PET-OMAD-S (machine-learned potential) predicts that monoclinic ZrGaInZnN4 (Pm, No. 6) has an incompressibility of 143 GPa.
r²SCAN+D3(BJ) gives Ca2GeSiN4 (I-4) a static dielectric constant of 14.1.
r2SCAN predicts that orthorhombic Pt4AgCu5 intermetallic (Pmmm, No. 47) has a ΔEf of -0.12 eV/atom.
r2SCAN gives Au (Fm-3m) (-3% biaxial strain in the (111) plane) a unit cell dimension a of 4.105 Å, a theoretical density of 18.98 g cm⁻³, a mean distance to the closest neighbouring atom of 2.828 Å, a minimum first-shell coordination distance d_min of Au of 2.828 Å, a first-shell Au bond distance (max.) of 2.975 Å and an out-of-plane strain ε⊥ for the (111) orientation of 4.489 %. Experiment gives unstrained Au (Fm-3m) a density of 19.3 g/cm³ (pure). Experiment gives unstrained Au (fcc, Fm-3m) a = 4.08 Å.
HSE06 predicts that monoclinic IrIn2 intermetallic (C2/m, No. 12) has a ΔEf of -0.22 eV/atom.
RS-DDH gives F (Fmmm) (at 2 GPa) a computed direct band gap of 10.03 eV.
r2SCAN predicts that hexagonal lithium zinc phosphide (LiZnP) (P6_3mc, No. 186) has a hole effective mass (harmonic mean over directions) of 0.265 mₑ.
AM05 predicts that tetragonal Al3NAs2 (I-4m2, No. 119) (-1.5% uniaxial strain along [110]) has an atomic volume of 17.6 Å3/atom.
SCAN gives La2TiInO6 (R-3) a largest single-site spin moment (m_max) of 0.782 μ_B.
PBEsol predicts that monoclinic barium tin sulfide (BaSnS3) (C2/m, No. 12) has an atomic volume of 25.1 Å3/atom.
HSE06 predicts that cubic IrRhZnGa intermetallic (F-43m, No. 216) has a computed energy gap of 0.00 eV.
HSE06 predicts that Ba2ScBiO6 (Fm-3m) (remark: doubtful) has a hole effective mass (harmonic mean over directions) of 1.142 mₑ.
PET-MAD-S 1.6 (machine-learned potential) gives monoclinic strontium calcium lead selenide (SrCa2PbSe4) (P2/m, No. 10) a G_VRH of 31.26 GPa, an E_VRH of 77.40 GPa, a maximum zone-centre vibrational frequency of the computational cell of 217.5 cm⁻¹, a ν_VRH of 0.238, a polycrystalline longitudinal sound velocity of 4.230 km s⁻¹ and a speed of sound (shear waves, polycrystal) of 2.481 km s⁻¹.
r2SCAN gives orthorhombic Al2PAsO8 (Cmmm, No. 65) (+2.4% shear strain between [001] and [100]) an E_strained − E_unstrained of 3.767 meV per atom and a shear stress τ of 5.926 GPa.
HISS gives Hf2PdIn (P4/mmm) an electronic DOS in a window of about ±0.2 eV centered on the Fermi energy of 0.584 states/eV per atom, an average Fermi velocity of 4.491 10⁵ m/s, a G_VRH of 38.69 GPa, an E_VRH of 105.1 GPa, a c11 of 145.4 GPa and a c12 of 109.5 GPa.
HSE06+D3(BJ) predicts that Sn2S3Se (C2/m) has an atomic volume of 22.8 Å3/atom.
MGGAC gives trigonal lead zinc sulfide (Pb5ZnS6) (P-3m1, No. 164) a hole effective mass (harmonic mean over directions) of 0.193 mₑ.
DD-PBE0 gives rhombohedral SrB2HfO6 (R-3c, No. 167) (on the lattice of BaB2HfO6) a computed energy gap of 8.18 eV.
HSE06 gives orthorhombic AgGeNO (Pmmn, No. 59) (remark: doubtful: it relaxed to a cell whose proportions differ from the given one's by over 8%) a computed energy gap of 0.00 eV.
DD-r²SCANH gives Ba2Ca2P2O (I4/mmm) (on the lattice of Ba2Ca2As2O) a computed energy gap of 1.68 eV.
r2SCAN gives orthorhombic TaW3Mo4 intermetallic (Pmmm, No. 47) (-1.5% biaxial strain in the (100) plane) (remark: without LO-TO splitting) an ω_max(Γ) of 285 cm⁻¹.
PBEsol predicts that rhombohedral SrGeTe2 (R-3m, No. 166) has an atomic volume of 31.0 Å3/atom.
PBEsol+D3(BJ) gives trigonal ScAcTeO6 (P312, No. 149) an electron effective mass m* of 0.53 mₑ.
PBEsol gives LaAlSe2 (P21) a computed energy gap of 0.15 eV.